First-principles data

[GFN1-xTB (tight binding)] PtMo2TiS8 [#156] (remark: doubtful: it relaxed to a cell whose proportions differ from the given one's by over 8%): V/N = 17 A^3/atom
[GGA-PBEsol] Mg2Zn3O5 [Imm2], +3.6% biaxial strain in the (010) plane: V/N = 12 A^3/atom
[PET-OMAD-S (machine-learned potential)] MgHgSeTe [#123]: V/N = 24 A^3/atom
[r²SCAN] Pd2PSb2Br [#4]: V/N = 21 A^3/atom
[SevenNet-l3i5 (machine-learned potential)] V3Nb3As2 [#155]: V/N = 15 A^3/atom
[MACE-MPA-0 (machine-learned potential)] SrO2 [#141]: V/N = 20 A^3/atom; vs expt.: SrO2 (I4/mmm): volume = 13.76 Å³/atom (diffraction)
[GGA-PBE] Al4LuCaGe4 [#10]: V/N = 21 A^3/atom
[rigid-ion Morse (force field)] TiSi3O8 [Immm]: V/N = 9 A^3/atom